Simulation summary

- ZrCoP (space group F-43m): DFT-LDA calculated band gap 1.3 eV
- HfNiSi (space group F-43m), under uniaxial strain of +2.25% in the [001] direction: GGA-PBEsol calculated minimum direct band gap 1.042 eV
- tetragonal CaTiO3: SevenNet-l3i5 (machine-learned potential) mean atomic volume 12 Å3/atom [experiment: volume 11.76 Å³/atom (298 K, diffraction)]
- ordered RuGe0.5Si0.5 (space group Fm-3m): r2SCAN meta-GGA lowest zone-center optical phonon frequency (negative if imaginary) 182.8 cm-1
- HfZr4O10 (space group R-3m), at 10 GPa: r2SCAN+D3(BJ)-ATM electron band mass 0.88 m0
- MnS2 (space group R-3m): PET-OMat-S (machine-learned potential) (remark: doubtful: it includes the strain energy of another functional's geometry) ΔHf -0.6 eV atom⁻¹ [experiment: MnS2 (Pa-3): formation enthalpy -225.71 kJ/mol (298 K)]
- InSe, nanosheet, isotropic in-plane strain of +3%: GGA-PBEsol (remark: without LO-TO splitting) highest phonon wavenumber at q = 0 (without LO–TO splitting) 217 cm-1
- EuGe2-type CaSi2 (space group P-3m1): MACE-MPA-0 (machine-learned potential) lowest zone-center optical phonon frequency (negative if imaginary) 175.1 cm-1
- TiCoCu2 (space group P4mm), +1% biaxial strain parallel to (001): GGA-PBEsol a 3.068 Å, length of lattice vector c 5.206 Å, density ρ 7.925 g/cc, ⟨dNN⟩ 2.462 Å, shortest Cu–X distance (X in the first shell) 2.465 Å, maximum first-shell bond length around copper 3.068 Å
- ordered Ge1.5Sn1.5N4 (space group P-6): PET-OMat-S (machine-learned potential) lowest zone-center optical phonon frequency (negative if imaginary) -148.2 cm-1
- AlN (space group P6_3/mmc), under uniaxial strain of +1.5% in the [11-20] direction: PBEsol+D3 (remark: doubtful) electron band mass 0.43 m0
- TiMoCN (space group R3m): PET-MAD-S 1.6 (machine-learned potential) GH 129.0 GPa, aggregate Young's modulus Y (VRH) 334.9 GPa, stiffness matrix element C11 425.4 GPa, stiffness matrix element C12 188.8 GPa, stiffness matrix element C13 205.9 GPa, stiffness matrix element C33 440.8 GPa
- ordered Hf0.5Zr0.5O2 (space group P-4m2), +1.5% biaxial strain parallel to (001): DFT-LDA lattice strain Δd/d0 of the (001) planes -0.595 %
- Ba2C (space group R-3m): PBE+D3(BJ) (remark: doubtful) N(E) within ~0.2 eV of EF 0.920 states/eV per atom
- Fe3AlGe (space group Pm-3m): GGA-PBEsol density ρ 5.693 g/cc, ⟨dNN⟩ 2.313 Å, a 4.271 Å, mean Ge-site bond distance (CN = 6) 2.136 Å
- AgIr3Ni2 (space group P3m1): PET-OMat-S (machine-learned potential) K0 225 GPa
- LaNi2Sn2 (space group I4/mmm): GGA-PBEsol N(E) within ~0.2 eV of EF 0.798 states/eV per atom
- BaTe2 (space group I4/mcm), +2% biaxial strain parallel to (001): GGA-PBE (remark: without LO-TO splitting) highest phonon wavenumber at q = 0 (without LO–TO splitting) 165 cm-1
- Si3Ge2Sn (space group P3m1), +1% biaxial strain parallel to (0001): r2SCAN meta-GGA a 4.072 Å, length of lattice vector c 9.851 Å, density ρ 4.087 g/cc, ⟨dNN⟩ 2.416 Å, shortest Si–X distance (X in the first shell) 2.340 Å, maximum first-shell bond length around silicon 2.536 Å
- ordered SnSSe0.5Te0.5 (space group P3m1), -2% biaxial strain parallel to (0001): PBE+D3(BJ) mean atomic volume 25 Å3/atom
- 2H-AgInO2 (space group P6_3/mmc), biaxially strained by -3% in the (0001) plane, cell otherwise fixed: r2SCAN meta-GGA (remark: doubtful) directionally averaged hole effective mass (harmonic mean) 1.116 m0
- WO2 (space group P4_2/mnm), in the unit cell of GeO2: GGA-PBEsol N(E) within ~0.2 eV of EF 0.525 states/eV per atom
- ScBiO2S (space group I4mm): MACE-MPA-0 (machine-learned potential) stiffness matrix element C11 186.5 GPa, stiffness matrix element C12 58.55 GPa, stiffness matrix element C13 32.17 GPa, stiffness matrix element C33 142.2 GPa, stiffness matrix element C44 -95.38 GPa
- SiO2 (space group Cm): non-SCC DFTB (tight binding) mean atomic volume 18 Å3/atom [experiment: volume 18.43 Å³/atom (298 K, diffraction)]